formula, space group, case, measured, functional, remark, result
strontium vanadium niobium oxide Sr2VNbO6, P4/mmm, (001) plane strained biaxially by -0.75%, -, DFT (PBE), -, "density of states within about 0.2 eV of the Fermi level 0.292 states/eV per atom; spin polarisation near the Fermi level 53.21 %; largest spin moment on one atom 1.231 μB; energy relative to the unstrained cell 1.553 meV/atom; mean in-plane stress, positive in tension -2.402 GPa"
SrPb3S2Se2, R-3m, -, -, PET-OMAD-S (machine-learned potential), -, bulk modulus 49 GPa
hafnium niobium titanium oxide HfNb2TiO8, Cmm2, (010) plane strained biaxially by +3%, -, DFT-LDA, "doubtful: the average over energy may be far from the value at the Fermi level itself, and can even change the other way", density of states within about 0.4 eV of the Fermi level 0.568 states/eV per atom
lanthanum iron aluminum oxide La3FeAl2O9, P4/mmm, external pressure of 12 GPa, -, DFT (PBEsol), -, change in volume -5.158 %
Ga4PAsSb2, Cm, (001) plane strained biaxially by +1.6%, -, GW (G0W0 from PBE), "doubtful: the step to a band edge, which was taken from another method's bands, may not hold here", computed smallest direct gap 0.813 eV
CrCl3, -, "sheet, on the lattice of CrBr3", -, DFT-LDA, -, largest spin moment on one atom 2.756 μB
GaScN2, P3m1, -, -, DFT (PBE), -, density 4.482 g/cm³; mean distance to the nearest neighbour 2.013 Å; lattice constant a 3.376 Å; lattice constant c 16.06 Å; mean distance from the Sc site to its 4 nearest neighbours 2.080 Å
zeta phase FeZn13, -, "(001) plane strained biaxially by +1.5%, remaining dimensions unchanged", -, r²SCAN+rVV10, -, density of states within about 0.4 eV of the Fermi level 0.290 states/eV per atom
titanium tin selenide TiSnSe, P3m1, -, -, DFT (PBEsol), -, density 6.687 g/cm³; mean distance to the nearest neighbour 2.626 Å; lattice constant a 3.342 Å; lattice constant c 6.304 Å; mean distance from the Se site to its 3 nearest neighbours 2.490 Å
Hf3Si3N8, C2, -, -, HSE03, -, computed smallest direct gap 2.718 eV
Ru, -, (10-10) plane strained biaxially by +1.5%, -, rSCAN, -, density of states within about 0.2 eV of the Fermi level 0.816 states/eV per atom; mean Fermi velocity 6.495 10⁵ m/s
Al6C3P2, R-3m, -, -, MACE-MPA-0 (machine-learned potential), -, formation energy -0.2 eV/atom
rocksalt InAs, -, -, "InAs (F-43m): highest zone-centre phonon = 217 cm⁻¹ (at room temperature, by Raman scattering)", MACE-MPA-0 (machine-learned potential), without LO-TO splitting, highest zone-center phonon 94 cm-1
Fe4PtNi3, P4/mmm, -, -, DFT (PBEsol), -, volume 11 Å³/atom
intermetallic NbAl5, P6322, +0.8% uniaxial deformation along [0001], -, DFT (PBE), -, lattice constant a 4.993 Å; lattice constant c 9.123 Å; density 3.841 g/cm³; mean distance to the nearest neighbour 2.822 Å; shortest distance from Al to its first shell of neighbours 2.821 Å; longest distance from Al to its first shell of neighbours 2.895 Å
bismuth iron aluminum oxide Bi2FeAlO6, R3, +2% uniaxial deformation along [0001], -, DFT (PBE), -, lattice constant a 5.529 Å; lattice constant c 14.13 Å; density 7.943 g/cm³; mean distance to the nearest neighbour 2.000 Å; shortest distance from Fe to its first shell of neighbours 1.951 Å; longest distance from Fe to its first shell of neighbours 2.231 Å
HfZrC2, Fd-3m, -, -, PET-MAD-S 1.6 (machine-learned potential), -, volume 13 Å³/atom
Sc4SeTe5, Cm, -, -, rev-vdW-DF2, -, density 5.285 g/cm³; mean distance to the nearest neighbour 2.799 Å; lattice constant a 14.76 Å; lattice constant b 3.858 Å; lattice constant c 9.982 Å; β of the conventional cell 97.58 °
In2AsSb, P3m1, -, -, DFT (PBE), -, volume 33 Å³/atom
CSi3O8, C2/m, -, -, r2SCAN meta-GGA, -, volume 8 Å³/atom
intermetallic NbRe2, P-3m1, -, -, r2SCAN meta-GGA, -, volume 16 Å³/atom
BaSrHfSnO6, Pmmm, -1.6% uniaxial deformation along [010], -, DFT-LDA, -, electron effective mass 0.35 m_e
GaS, R-3m, -, GaS (P63/mmc): formation enthalpy = -194.1 kJ/mol (298 K), DFT-LDA, -, formation energy -0.7 eV/atom
CrAsS4, -, "sheet, +1.5% biaxial strain in its plane", -, r2SCAN meta-GGA, not the ground state, magnetic moment 0.5 μB/atom
hafnium zirconium ruthenium nitride HfZrRuN3, P21/m, -, -, DFT (PBE), -, density 9.974 g/cm³; mean distance to the nearest neighbour 2.176 Å; lattice constant a 5.532 Å; lattice constant b 3.235 Å; lattice constant c 7.748 Å; β of the conventional cell 97.50 °
tantalum niobium carbide TaNbC2, P-3m1, -, -, DFT (PBEsol), -, density of states within about 0.2 eV of the Fermi level 0.458 states/eV per atom; mean Fermi velocity 4.257 10⁵ m/s
yttrium titanium niobium oxide YTi2NbO8, I-4, -, -, DFT (PBEsol), -, volume 11 Å³/atom
TiSn2SSe5, -, two-dimensional crystal, -, DFT (PBEsol), -, density of states within about 0.2 eV of the Fermi level 0.239 states/eV per atom
lead hafnium titanium oxide Pb2HfTiO6, P4/mmm, external pressure of 4 GPa, -, HSE06 hybrid DFT, -, computed band gap 2.8 eV
cesium molybdenum zinc fluoride Cs2MoZnF6, Fm-3m, -, -, DFT (PBE), -, formation energy -2.3 eV/atom
intermetallic KPb2, Fd-3m, -, -, r2SCAN meta-GGA, doubtful, density of states within about 0.2 eV of the Fermi level 0.822 states/eV per atom
barium zirconium lead oxide Ba3ZrPb2O9, P4/mmm, -, -, MACE-MPA-0 (machine-learned potential), without LO-TO splitting, highest zone-center phonon 638 cm-1